First-principles data

Q: What does PBEsol give for Al3V (space group Pm-3m) (at a pressure of 12 GPa) (remark: without LO-TO splitting)?
A: The highest zone-center phonon is 421 cm⁻¹.

Q: What does PBEsol give for Se3SnTeZn3 (space group R3m)?
A: The formation energy is -0.43 eV per atom.

Q: What does HSE06 give for chalcopyrite As2GeMg?
A: The theoretical band gap is 1.50 eV.

Task: estimate the HSE06 result for BiInF6 (space group R-3).
Answer: formation energy -2.56 eV per atom

Q: What does optPBE-vdW give for Ga2N4PbZn (space group Pmm2)?
A: The formation energy is -0.02 eV per atom.

Q: What does r2SCAN give for Al3CuGe2Zr3 (space group P-62m) (remark: doubtful: the average over energy may be far from the value at the Fermi level itself, and can even change the other way)?
A: The density of states within about 0.2 eV of the Fermi level is 0.276 states/eV per atom.

Experimentally, unstrained BN (cubic (zincblende), F-43m) has a band gap of 6.0 eV (indirect).
Task: estimate the r2SCAN result for cubic BN (shear strain of +2.25% between the [110] and [001] directions).
Answer: theoretical band gap 4.91 eV

Task: estimate the r2SCAN result for Sc2Se3 (space group Pnma) (+3% equibiaxial strain in (001)) (remark: without LO-TO splitting).
Answer: highest zone-center phonon 271 cm⁻¹

Task: estimate the HSE03 result for CaNi4S8 (space group R-3m).
Answer: density of states within about 0.4 eV of the Fermi level 0.634 states/eV per atom

Q: What does HISS give for Ti3Y (space group P63/mmc) (at the lattice parameters of YZr3)?
A: The theoretical band gap is 0.00 eV.

Task: estimate the PBEsol result for B2 AlNi (remark: without LO-TO splitting).
Answer: highest zone-center phonon 304 cm⁻¹

Q: What does LDA give for Ga2PdPtZr2 (space group P-6m2)?
A: The density of states within about 0.2 eV of the Fermi level is 0.541 states/eV per atom.

Task: estimate the AFQMC result for B2PbSe4 (space group I422).
Answer: cohesive energy 3.994 eV/atom

Q: What does HSE03 give for ordered Mg0.25Cd0.75S0.75Se0.25 (space group P3m1) (at a pressure of 1 GPa)?
A: The theoretical smallest direct gap is 1.851 eV.

Q: What does r2SCAN give for CaCuLaNi (space group Amm2) (under uniaxial strain of -4.5% in the [001] direction)?
A: The longest distance from Ni to its first shell of neighbours is 2.519 Å and the mean transverse strain is 1.552 %.

Q: What does HSE06 give for RuWP2 (space group P63/mmc) (remark: without LO-TO splitting)?
A: The highest zone-center phonon is 414 cm⁻¹.

Task: estimate the MACE-MPA-0 (machine-learned potential) result for La6Sn3O2 (space group I4/mmm).
Answer: elastic constant C44 20.96 GPa, Poisson's ratio (Hill average) 0.304, longitudinal speed of sound in a polycrystal 3.603 km/s, transverse speed of sound in a polycrystal 1.911 km/s and elastic Debye temperature 206.2 K

Q: What does PBEsol give for CLiNO (space group Cmcm)?
A: The volume is 10.7 Å³ per atom.

Q: What does r2SCAN0 give for Br2Cl4InK2Li (space group P1)?
A: The theoretical band gap is 5.60 eV.

Q: What does PBEsol give for Al2As3Ga3N2 (space group I-4m2) (at the lattice parameters of Ga3Al2N2P3)?
A: The density of states within about 0.2 eV of the Fermi level is 0.113 states/eV per atom.

Task: estimate the PBEsol result for RuY3Zn2 (space group P4/mmm).
Answer: lowest optical phonon at the zone centre (negative if imaginary) 72.95 cm⁻¹

Task: estimate the PBEsol result for ordered Cs1.5Rb0.5PdSe2 (space group C2).
Answer: volume 30.6 Å³ per atom

Measurements on GeMg2 (Fm-3m) find a Debye temperature of 492 K (from elastic constants measured by sound velocities at 80-300 K).
Q: What does PBEsol give for antifluorite GeMg2?
A: The longitudinal speed of sound in a polycrystal is 5.950 km/s, the transverse speed of sound in a polycrystal is 3.713 km/s and the elastic Debye temperature is 438.5 K.

As measured, PbS (Fm-3m) has a smallest direct gap of 0.41 eV (rocksalt, 300 K, direct).
Q: What does HISS give for galena (PbS) (space group Fm-3m)?
A: The theoretical smallest direct gap is 0.992 eV.